DFT results

In the lab, ZnV2O6 (C2) shows a volume of 11.07 Å³/atom (diffraction).
Task: estimate the HSE result for orthorhombic ZnV$_2$O$_6$ (Amm2).
Answer: volume 14.9 Å³ per atom

Q: What does PET-OMat-S (machine-learned potential) give for hexagonal ZrNi$_2$Cd$_3$ (P6/mmm)?
A: The volume is 18.2 Å³ per atom.

Experiment gives unstrained Sn (I41/amd) a volume of 27.06 Å³/atom (298 K, diffraction).
Task: estimate the r²SCAN result for beta-Sn ([100] axis strained uniaxially by -1.2%).
Answer: volume 27.5 Å³ per atom

Q: What does rVV10 give for Sn6AsP5 (Cm)?
A: The volume is 27.1 Å³ per atom.